CsLiI2 in P-3m1 by DFT-PBE -> formation enthalpy -1.39 eV/atom
YNiPdAl3 in P63/mmc by PET-OMat-S (machine-learned potential) -> volume per atom 16.9 Å³ per atom
SbAsF6 in Pm by PBEsol+D3(BJ) (remark: doubtful: it includes the strain energy of another functional's geometry) -> formation enthalpy -2.16 eV/atom
Lu2ScZn9 in P-3m1 by PET-OMAD-S (machine-learned potential) -> formation enthalpy -0.20 eV/atom
NbWO$_{4}$ in Cmmm, under biaxial strain of +1% in the (001) plane by DFT-PBE -> volume per atom 11.8 Å³ per atom
Ti$_{2}$HgC$_{2}$ in P4mm, uniaxial strain ε = -0.75% along [110] by DFT-PBE -> cell parameter a 3.997 Å, lattice constant c 5.362 Å, volumetric mass density 6.212 g/cm^3, mean nearest-neighbour (NN) spacing 2.105 Å, shortest Hg–neighbor distance in the first coordination shell 2.227 Å, maximum first-shell bond length around mercury 2.227 Å
tellurium (Te) in C2/m by DFT-PBE (remark: doubtful: the k-mesh, or the interpolation on it, may be too coarse) -> DOS within ~0.2 eV of E$_{F}$ 0.295 states/eV per atom
Zn2Sn3O8 in C2/m, at 4.5 GPa by PBE+D3(BJ) -> volume per atom 12.4 Å³ per atom
CdZnS2 in P-4m2, +2.25% biaxial strain in the (001) plane by HSE06@PBE -> theoretical smallest valence-to-conduction band gap at the same k-point 2.515 eV
Zr8Mo4CN3 in P-3m1 by DFT-PBEsol -> formation enthalpy -0.60 eV/atom
NbZrTiN3 in P3m1 by DFT-PBEsol -> formation enthalpy -1.67 eV/atom
HfZr$_{2}$NbN$_{4}$ in Cmmm, under biaxial strain of +2.25% in the (001) plane by DFT-r2SCAN -> DOS within ~0.2 eV of E$_{F}$ 0.350 states/eV per atom
SrZrSb$_{2}$ in R$\bar{3}$m, at the lattice parameters of SrZrBi$_{2}$ by DFT-PBE -> theoretical band gap E$_{g}$ 0.00 eV
ordered Sc$_{0.5}$Al$_{0.5}$N in P4/mmm, +1.6% biaxial strain in (100), no Poisson relaxation by DFT-PBEsol -> frequency of the lowest Γ-point optical mode (negative values denote imaginary frequencies) 95.40 cm^-1
Mg$_{3}$Co$_{5}$O$_{8}$ in P3m1 by MACE-MPA-0 (machine-learned potential) (remark: not the ground state) -> elastic stiffness constant C$_{44}$ 48.78 GPa, ν (Hill average) 0.344, v$_{L}$ (polycrystal) 7.014 km s⁻¹, transverse sound velocity v$_{t}$ of the polycrystalline aggregate 3.424 km s⁻¹, θ$_{D}$ from the mean sound velocity 495.8 K
Cs$_{4}$CrPtF$_{12}$ in R$\bar{3}$m by PET-OMat-S (machine-learned potential) (remark: without LO-TO splitting) -> maximum zone-center phonon frequency (no LO-TO splitting) 602 cm^-1
LaAlS3 in I-4m2, on the lattice of LaAlSe3 by DFT-PBEsol -> elastic stiffness constant C$_{33}$ 72.19 GPa, ν (Hill average) 0.254, v$_{L}$ (polycrystal) 4.729 km s⁻¹, transverse sound velocity v$_{t}$ of the polycrystalline aggregate 2.714 km s⁻¹, θ$_{D}$ from the mean sound velocity 291.9 K
HFeO2 in P-1 by DFT-PBE -> theoretical band gap E$_{g}$ 0.42 eV
Zn3SSeTe in P3m1 by PET-MAD-S 1.6 (machine-learned potential) -> compression modulus 59 GPa
InGa$_{5}$Te$_{6}$, atomically thin sheet, biaxial in-plane strain ε = +2.4% by PBE0@PBE -> electron affinity 3.26 eV
zinc-blende copper(I) chloride in F$\bar{4}$3m, under biaxial strain of +1.5% in the (110) plane by GFN1-xTB (tight binding) (remark: without LO-TO splitting) -> maximum zone-center phonon frequency (no LO-TO splitting) 216 cm^-1 [experiment: unstrained CuCl (F-43m): highest zone-centre phonon = 173 cm⁻¹ (single crystal, 80 K, Raman)]
CuPt-ordered GaAs$_{0.5}$Sb$_{0.5}$ in R3m by DFT-PBE -> mean nearest-neighbour (NN) spacing 2.543 Å, cell parameter a 4.236 Å, lattice constant c 20.76 Å, mean bond length between the Ga site and its 4 nearest neighbours 2.595 Å
PbSi$_{5}$Ge$_{6}$ in C2 by GFN1-xTB (tight binding) -> conduction-band effective mass 0.25 mₑ
Sn$_{3}$SO$_{6}$ in Cmcm, at the lattice parameters of Pb$_{3}$SO$_{6}$ by HSE06@PBE -> theoretical smallest valence-to-conduction band gap at the same k-point 3.729 eV
Ti in Im-3m by GFN1-xTB (tight binding) -> volume per atom 17.7 Å³ per atom [experiment: volume = 17.68 Å³/atom (298 K, diffraction)]
CoNiB$_{2}$ in P2$_{1}$/m, uniaxial strain ε = -1.6% along [001] by DFT-PBEsol -> volume per atom 7.7 Å³ per atom
AgCrTe$_{2}$ in R3m by DFT-PBE (remark: without LO-TO splitting) -> maximum zone-center phonon frequency (no LO-TO splitting) 218 cm^-1
ordered Ge$_{0.5}$Sn$_{2.5}$N$_{4}$ in Pm by PET-MAD-S 1.6 (machine-learned potential) (remark: without LO-TO splitting) -> maximum zone-center phonon frequency (no LO-TO splitting) 817 cm^-1
sinoite (disilicon dinitride oxide), under biaxial strain of -1% in the (001) plane by HSE06@PBE -> theoretical smallest valence-to-conduction band gap at the same k-point 6.813 eV
Si5Ge3Sn2 in R3m by DFT (LDA) -> elastic stiffness constant C$_{33}$ 145.2 GPa, elastic stiffness constant C$_{44}$ 34.11 GPa, ν (Hill average) 0.284, Vickers hardness H$_{V}$ from an empirical formula 5.460 GPa, v$_{L}$ (polycrystal) 5.216 km s⁻¹, transverse sound velocity v$_{t}$ of the polycrystalline aggregate 2.865 km s⁻¹
tungsten disulfide (WS$_{2}$) in P6$_{3}$/mmc, under 3 GPa pressure by GW (G0W0@LDA) (remark: doubtful: the k-points may have missed a band edge, or a crossing of bands) -> theoretical smallest valence-to-conduction band gap at the same k-point 2.415 eV [experiment: WS2 (P63/mmc) at ambient pressure: smallest direct gap = 2.0 eV (300 K, A exciton transition energy, exciton binding not added)]
zinc tin antimonide (ZnSnSb$_{2}$) in I$\bar{4}$2d by PET-OMat-S (machine-learned potential) -> formation enthalpy -0.05 eV/atom